DFT (r2SCAN) predicts that PtAu(102) [P4/mmm, tetragonal] has a surface energy σ of 1.4 J/m².

DFT (r2SCAN) gives PdCd₂In [F-43m, cubic] a volume of 19 Å3/atom.

DFT (r2SCAN) predicts that ThRh₂Au [P4/mmm, tetragonal] has a volume of 18 Å3/atom.

anisotropic Eliashberg theory in r2SCAN gives ScZr₄N₄ [C2/m, monoclinic] an anisotropic Migdal–Eliashberg critical temperature T_c calculated with r²SCAN of 5.5 K.

r2SCAN+rVV10 predicts that Cs₂MnTe₂ [Ibam, orthorhombic] has a total magnetic moment per atom of 0.0 μ_B/atom.

derived from displacements and Berry phases for the dielectric response (r2SCAN+U) predicts that CaFeSi2O6 [C2/c] has an average frequency of the IR-active modes of 199 cm-1.

HSE06+D3 gives LiOH [P4/nmm] a volume of 8 Å3/atom. In the lab, it shows a volume of 9.08 Å³/atom (diffraction).

Boltzmann equation in r2SCAN+rVV10 predicts that defect chalcopyrite ZnIn₂Te₄ has a fractional contribution of intermode tunnelling to κ_ph at T = 300 K from the phonon Boltzmann equation in r2SCAN of 1.46 %, a ratio of largest to smallest principal lattice thermal conductivity at 300 K from the phonon Boltzmann equation at the r²SCAN level of 1.07, a lowest directional κ_L at 300 K (r2SCAN, phonon BTE) of 3.38 W/mK, a mean phonon Γ/ω at 300 K (r2SCAN BTE) of 1.00 %, an orientation-averaged phonon thermal conductivity at 300 K from r²SCAN Boltzmann transport calculations of 3.53 W/mK and a mean phonon thermal conductivity κ_ph at 300 K and 20 nm grain size calculated using r2SCAN with van der Waals corrections of 1.1 W/mK. As measured, ZnIn2Te4 (I-4) has a thermal conductivity of 2.1 W/(m K) (300 K).

DFT (r2SCAN) predicts that MgZr₅In₃(11-20) [P6₃/mcm, hexagonal] has a surface energy σ of 1.6 J/m².

r2SCAN+U gives Ca4Ti4O11 [P1] a calculated density of 3.87 g/cm3 and an energy relative to competing phases of 72 meV/atom.

r2SCAN, with independent particles gives Ni₂B [I4/mcm, tetragonal] a k_film(365 nm) of 2.49 and a refractive index n of the film at 365 nm of 1.95.

hybrid DFT (HSE06) gives Mg₂InCr₃S₈ [R-3m, rhombohedral] a calculated direct band gap of 2.74 eV and a calculated band gap in the presence of spin-orbit coupling of 2.68 eV.